First-principles data

GGA-PBE gives a neutral zirconium vacancy defect (Vac_Zr) in HZO (HfZrO4) (space group P-4m2, tetragonal) (24 atoms per supercell) a total magnetic moment per cell of 4 μ_B and a maximum site-projected spin moment of 0.622 μ_B.

r²SCAN gives the H4NF(10-10) surface (space group P6_3mc, hexagonal) (t_film = 11.3 Å) a separation of the film's two opposite outermost atomic planes of 10.74 Å and a min. internuclear distance of 1.013 Å.

GGA-PBE predicts that Sc2GaAlS6 (space group R3) has a mass per unit volume of 3.181 g/cc, an average nearest-neighbor distance of 2.460 Å, a lattice parameter a of 6.327 Å, a unit cell dimension c of 17.12 Å and an average distance from Sc to its 6 nearest neighbors of 2.582 Å.

GGA-PBEsol gives the (111) surface of fluorite-type CoSi2 (space group Fm-3m) (9.2 Å film) a surface energy γ of 1.76 J/m^2.

LDA predicts that the In5As3Sb2(1 0 0) surface (space group I-4m2, tetragonal) (t_film = 4.4 Å) has an ionization potential of 4.87 eV.

LDA gives the PtNiSi2(0 1 0) surface (space group Pmc2_1, orthorhombic) (t_film = 5.8 Å) (remark: doubtful: it includes the strain energy of another functional's geometry) a surface energy γ of 2.58 J/m^2.

HSE06@PBE predicts that the cubic zinc telluride(1 1 0) surface (t_film = 10.9 Å) has an ionization potential of 5.69 eV. Experimentally, it has an ionisation energy of 5.75 eV ((110) face).

PBE+D3(BJ) predicts that a neutral nitrogen vacancy defect (Vac_N) (site 3 of 4) in In3AlN4 (space group Pm, monoclinic) (32 atoms per supercell, pure elements as reference) (remark: doubtful: it includes the strain energy of another functional's geometry) has a ΔE_f of 2.12 eV.

PET-MAD-S 1.6 (machine-learned potential) predicts that the (110) surface of AuSn3 (space group P4/mmm) (6.3 Å film) has a surface energy γ of 0.45 J/m^2.

PW91 gives a free-standing 2D crystal of BiSbSeTe2 an ionization potential of 5.25 eV.

WC predicts that TiNbO4 (space group I-4m2) (remark: doubtful) has a D(E) averaged from about 0.4 eV below to about 0.4 eV above E_F of 0.500 states/eV per atom and a spin polarization P close to the Fermi level of 40.35 %.

PET-MAD-S 1.6+D3(BJ) (machine-learned potential) gives the zinc-blende aluminum arsenide(1 1 0) surface (space group F-43m, cubic) (t_film = 14.2 Å) a surface energy γ of 1.00 J/m^2.

HSE06@PBE predicts that lithium hafnate (Li2HfO3) (space group C2/m, monoclinic) has a computed band gap of 5.93 eV.

HSE06@PBE predicts that the SnGeO4(0 1 0) surface (space group Cmmm, orthorhombic) (t_film = 16.4 Å) has an ionization potential of 8.65 eV.

WC predicts that InGaAl3B3N8 (space group Pm, monoclinic) (remark: doubtful: it includes the strain energy of another functional's geometry) has a formation energy from the elements of -0.86 eV/atom.

HSE06@PBE gives the (010) surface of SnGe2SeTe2 (space group Cm) (8.3 Å film) an ionization potential of 4.85 eV.

GGA-PBE gives ZrGeO4 (space group I41/a) (remark: doubtful: it includes the strain energy of another functional's geometry) a formation energy from the elements of -2.50 eV/atom.

MS2 predicts that Co3RuSi8 (space group Pm-3m, cubic) has a D(E) averaged from about 0.4 eV below to about 0.4 eV above E_F of 0.429 states/eV per atom.

r²SCAN gives substitutional antimony on the germanium site (Sb_Ge) in HfTiGeSi3 (space group C2, monoclinic) (dopant: Sb, 16.7%) a D(E) averaged from about 0.4 eV below to about 0.4 eV above E_F of 0.304 states/eV per atom.

GGA-PBEsol gives In2SbAs (space group P-4m2, tetragonal) a highest zone-center phonon frequency of the computed cell of 195.5 cm^-1 and an E_mix (ref. InSb and InAs, both F-43m) of 21.21 meV/atom.

GGA-PBE predicts that a neutral oxygen vacancy defect (Vac_O) (site 6 of 6) in MgZnO2 (space group Amm2, orthorhombic) (24 atoms per supercell, pure elements as reference) has a ΔE_f of 5.73 eV.

PBE+D3(BJ) predicts that Bi2Te3 (space group R-3m) has an average volume per atom of 33.4 Å3/atom. When it is measured, the volume is 33.87 Å³/atom (diffraction).

optB88-vdW predicts that Mg3ZnTeSe3 (space group Imma, orthorhombic) has a harmonic mean of the directional hole effective masses of 0.545 mₑ.

r²SCAN+D3(BJ) predicts that the Sc2VN3(10-10) surface (space group P-3m1, trigonal) (t_film = 10.7 Å) has a D(E) averaged from about 0.2 eV below to about 0.2 eV above E_F of 0.379 states/eV per atom.